ZnPtCoZr (F-43m) was studied in MS-B86bl, where its density of states within about 0.2 eV of the Fermi level equals 0.319 states/eV per atom, its mean Fermi velocity equals 5.007 10⁵ m/s, its spin polarisation near the Fermi level equals 73.67 % and its largest spin moment on one atom equals 1.378 μB.

BiF3 (bismuth(III) fluoride) (Cmcm) was studied in r2SCAN+D3(BJ) (remark: without LO-TO splitting), where its highest zone-center phonon equals 431 cm⁻¹.

layered hexagonal MoMgN2 was studied in PET-OMat-S+D3(BJ) (machine-learned potential), where its volume equals 10 Å³ per atom. In experiments on it, the volume is 9.68 Å³/atom (298 K, diffraction).

Zn4MgS3Se2 (R3m) was studied in PET-OMAD-S (machine-learned potential), where its elastic constant C44 equals 21.43 GPa, its Poisson's ratio (Hill average) equals 0.320, its longitudinal speed of sound in a polycrystal equals 4.880 km/s, its transverse speed of sound in a polycrystal equals 2.509 km/s and its elastic Debye temperature equals 302.9 K.

Li2Ca2SeTeF2 (P4mm) was studied in HISS, where its bulk modulus equals 50 GPa.

Within TM, GaFeCo2 (P4/mmm) is found to have a volume of 11 Å³ per atom. As measured, GaFeCo2 (Fm-3m) has a volume of 11.80 Å³/atom (diffraction).

Within DFT (PBEsol), Ag4Hf4Sc3Y (Cm) is found to have a formation energy of -0.2 eV per atom.

Within TM, RbK2H2F (I4/mmm) is found to have a volume of 22 Å³ per atom.

Within r2SCAN meta-GGA, CdCaGe (P4/nmm) is found to have a lowest optical phonon at the zone centre (negative if imaginary) of 82.27 cm⁻¹.

AgCNS (C2/c) (+3% shear deformation between [010] and [100]) was studied in DFT (PBEsol), where its calculated band gap equals 2.2 eV. In the lab, AgCNS (C2/c) shows a band gap of 3.4 eV (powder, nanostructure, diffuse reflectance).

Within DFT (PBEsol), TiTa3C2 (P-3m1) is found to have a formation energy of -0.7 eV per atom.

PtCaN (P42/mmc) (biaxial ε∥ = +1.5%, (110) plane) was studied in PET-MAD-S 1.6 (machine-learned potential) (remark: without LO-TO splitting), where its highest zone-center phonon equals 864 cm⁻¹.

Al2Cu4TiHf (P-6m2) was studied in HSE06 hybrid DFT (remark: doubtful: it includes the strain energy of another functional's geometry), where its formation energy equals -0.3 eV per atom.

AuGeAs2 (C2/m) (biaxial ε∥ = +2%, (100) plane) was studied in HSE06 hybrid DFT, where its volume equals 21 Å³ per atom.

Within HSE06 hybrid DFT, orthorhombic perovskite lanthanum gallium oxide (+4.5% shear deformation between [001] and [010]) (remark: without LO-TO splitting) is found to have a highest zone-center phonon of 710 cm⁻¹.

Al2BaGe2O8 (P-3) was studied in PBEsol+D3, where its formation energy equals -2.5 eV per atom.

BiYO2S (P3m1) was studied in MACE-MPA-0+D3(BJ) (machine-learned potential), where its volume equals 17 Å³ per atom.

Within DFT (PBEsol), HgPb3Te4 (R3m) is found to have a formation energy of -0.1 eV per atom.

Within r2SCAN meta-GGA, GaZnRbBr6 (P312) (cell parameters taken from RbZnInBr6) is found to have a mean distance to the nearest neighbour of 2.686 Å and a mean distance from the Ga site to its 6 nearest neighbours of 2.572 Å.

Within GFN1-xTB (tight binding), ZrS3 (zirconium trisulphide) (P21/m) (uniaxial strain ε = +1% along [100]) (remark: doubtful: it relaxed to a cell whose proportions differ from the given one's by over 8%) is found to have a lowest optical phonon at the zone centre (negative if imaginary) of 78.28 cm⁻¹.

Within N12-SX, PtSr2H4 (I4/mmm) (remark: without LO-TO splitting) is found to have a highest zone-center phonon of 2088 cm⁻¹.

rock-salt CdS (Fm-3m) (+4.5% uniaxial strain along [001]) was studied in mBEEF, where its energy relative to the unstrained cell equals 8.380 meV/atom and its uniaxial stress, positive in tension equals 2.949 GPa.

AlInP2 (P-4m2) (biaxial ε∥ = +3%, (100) plane) was studied in DFT (PBEsol) (remark: doubtful), where its mean electronic relative permittivity equals 9.916 and its long-wavelength refractive index (mean over directions) equals 3.149. As measured, AlInP2 (alloy, F-43m) has a refractive index of 2.9251 (film, at 1735.21 nm, spectroscopic ellipsometry at 1.735 µm).

Ba2CdCu (R3m) was studied in HSE06 hybrid DFT (remark: without LO-TO splitting), where its highest zone-center phonon equals 130 cm⁻¹.